Computed values

Q: What does PBEsol+SOC give for Fe2Ba3GeO9 (space group P-3m1) (on the lattice of Ba3Fe2SnO9)?
A: The magnetization M is 0.54 μB/atom.

Task: estimate the r2SCAN result for Bi2Mn6P (space group P-62m) (spins alternating (0001) planes).
Answer: magnetization M 0.28 μB/atom

Task: estimate the HSE06 result for Sn3InAu10Co2 (space group Cm) (spins alternating (110) planes).
Answer: magnetization M 0.00 μB/atom

Task: estimate the PBEsol+SOC result for CoRuSi (space group P4/nmm).
Answer: magnetization M 0.16 μB/atom

Task: estimate the v2-sregTM result for NiPd2Cu2Co3 (space group P-4m2) (on the lattice of Co3Pt2Pd2Ni).
Answer: magnetization M 0.84 μB/atom

Q: What does r2SCAN give for Pt3Rh3IrFe2 (space group Cm) (+1.5% biaxial strain in the (010) plane, other dimensions held) (remark: not the ground state)?
A: The magnetization M is 0.97 μB/atom.

Q: What does HSE12s give for Sn2Fe2Ag4Se7S (space group Pm)?
A: The magnetization M is 0.00 μB/atom.

Q: What does SOGGA11 give for IrFe5Si2 (space group P-4m2)?
A: The magnetization M is 1.19 μB/atom.

Task: estimate the HSEsol result for In2CuTiS4 (space group Amm2) (on the lattice of In2CuMnS4).
Answer: magnetization M 0.12 μB/atom

Task: estimate the HLE17 result for Li2MoF6 (space group P312) (-1.5% biaxial strain in the (0001) plane, other dimensions held).
Answer: magnetization M 0.22 μB/atom

Q: What does r2SCAN give for Co2Mn2TiZr (space group P-4m2) (remark: doubtful)?
A: The magnetization M is 0.83 μB/atom.

Q: What does MS-B86bl give for NbMn2B4 (space group Immm)?
A: The magnetization M is 0.59 μB/atom.

Task: estimate the PBEsol result for GaCdMn4C2 (space group P-6m2) (on the lattice of Mn4ZnGaC2).
Answer: magnetization M 0.89 μB/atom

Task: estimate the rVV10 result for Ru2V2Ti2ZrHf (space group P-4m2) (on the lattice of HfZrTi2Mn2Ru2).
Answer: magnetization M 0.32 μB/atom

Task: estimate the rMS-RPBEl result for PtCoO4 (space group I41md) (spins ferromagnetic).
Answer: magnetization M 0.16 μB/atom

Q: What does PBEsol give for mercury chromite (space group I41/amd)?
A: The magnetization M is 0.00 μB/atom.

Task: estimate the WC result for InFe7N2 (space group P4/mmm).
Answer: magnetization M 1.25 μB/atom

Q: What does r2SCAN give for Ga8Mn3Hf (space group P3m1) (at 3 GPa)?
A: The magnetization M is 0.91 μB/atom.

Q: What does PBEsol give for IrMnLiO6 (space group P-31c) (remark: doubtful)?
A: The magnetization M is 0.11 μB/atom.

Task: estimate the LDA+U result for C32H22CuN8O4S4 (space group P1) (at 4 GPa).
Answer: magnetization M 0.00 μB/atom

Q: What does LDA give for bcc iron (-2.4% uniaxial strain along [111])?
A: The magnetization M is 2.00 μB/atom.
Measurements on unstrained Fe (bcc, Im-3m) find a saturation moment per atom of 2.2 μB.

Task: estimate the PBEsol result for NiFe2 (space group P-3m1) (-3% biaxial strain in the (11-20) plane, other dimensions held) (remark: doubtful).
Answer: magnetization M 1.61 μB/atom

Task: estimate the HSE06 result for MnNa2SiSe4 (space group P-4) (+1% biaxial strain in the (100) plane, other dimensions held).
Answer: magnetization M 0.00 μB/atom

Task: estimate the PBEsol result for GaMnGe (space group P4/nmm).
Answer: magnetization M 0.56 μB/atom
When it is measured, the saturation moment per atom is 0.553 μB (Cu2Sb type).

Task: estimate the r2SCAN result for FeCo2Ge (space group P4/mmm) (+1.6% biaxial strain in the (001) plane, other dimensions held).
Answer: magnetization M 1.47 μB/atom
In experiments on unstrained FeCo2Ge (Fm-3m), the saturation moment per atom is 1.498 μB (polycrystal, saturation magnetization).

Q: What does PBEsol give for Ag2Co4TaTi (space group P-4m2)?
A: The magnetization M is 0.09 μB/atom.

Task: estimate the LDA result for MnIn3Cd2S8 (space group R-3m) (on the lattice of Mg2In3MnS8).
Answer: magnetization M 0.16 μB/atom

Q: What does HSE06 give for W3VO8 (space group Immm) (-3.6% uniaxial strain along [001], other dimensions held)?
A: The magnetization M is 0.08 μB/atom.

Q: What does LDA give for Al2MnGe (space group Cmcm) (spins ferromagnetic)?
A: The magnetization M is 0.00 μB/atom.

Q: What does r2SCAN give for diiron silicide (space group P-3m1) (+0.8% uniaxial strain along [0001]) (remark: doubtful)?
A: The magnetization M is 0.66 μB/atom.

Q: What does PBEsol give for AlFe2Sc2 (space group Immm)?
A: The magnetization M is 0.20 μB/atom.

Task: estimate the LDA result for SnMnAgTlBr6 (space group R3).
Answer: magnetization M 0.50 μB/atom